Within r2SCAN meta-GGA, LaYRh2 (space group Pm, #6) is found to have a density of electronic states g(E) within roughly 0.4 eV on either side of the Fermi level of 0.442 states/eV per atom, a maximum phonon frequency at Γ (simulation cell) of 155.4 cm⁻¹ and an enthalpy of mixing ΔH_mix from the Cmcm end members LaRh and YRh of 11.82 meV per atom.
Within r2SCAN+SOC, In4NP3 (space group R3m, #160) (+3% biaxial strain in the (0001) plane, other dimensions held) (remark: doubtful: the average over energy may be far from the value at the Fermi level itself, and can even change the other way) is found to have a density of electronic states g(E) within roughly 0.2 eV on either side of the Fermi level of 0.043 states/eV per atom.
Within PET-OMAD-S (machine-learned potential), MgCd2S3 (space group P3m1) (+2.4% biaxial strain in the (0001) plane) is found to have a cell volume per atom of 24.6 Å^3/atom.
Cs2AuI (space group Cmcm, #63) was studied in r2SCAN meta-GGA, where its cell volume per atom equals 49.8 Å^3/atom.
Within BEEF-vdW, V4I5Br3 (space group Cm) (remark: not the ground state) is found to have a calculated band-gap energy of 1.15 eV.
In the lab, unstrained GaTe (monoclinic, C2/m) shows a highest zone-centre phonon of 283.8 cm⁻¹ (angle-resolved polarized Raman). Within PET-OMat-S (machine-learned potential), rock salt gallium monotelluride (-2% uniaxial strain along [111]) (remark: without LO-TO splitting) is found to have a highest-frequency Γ mode without LO–TO splitting of 78 cm⁻¹.
Within PET-OMAD-S (machine-learned potential), CdZn3S2Se2 (space group Amm2) is found to have a ΔEf of -0.69 eV/atom.
Within PBEsol+D3(BJ), KGeP (space group R3m, #160) is found to have a calculated band-gap energy of 0.69 eV.
Within PET-OMat-S+D3(BJ) (machine-learned potential), PbSi7C8 (space group R3m, #160) is found to have a ΔEf of 0.03 eV/atom.
ScPtNiCu (space group Pmmm, #47) was studied in DFT (PBEsol), where its cell volume per atom equals 13.7 Å^3/atom.
Ru2PtNi (space group P4mm, #99) was studied in DFT (PBEsol) (remark: without LO-TO splitting), where its highest-frequency Γ mode without LO–TO splitting equals 252 cm⁻¹.
Within PET-OMat-S (machine-learned potential), CaCuSiGe2 (space group I4mm, #107) is found to have a ΔEf of -0.28 eV/atom.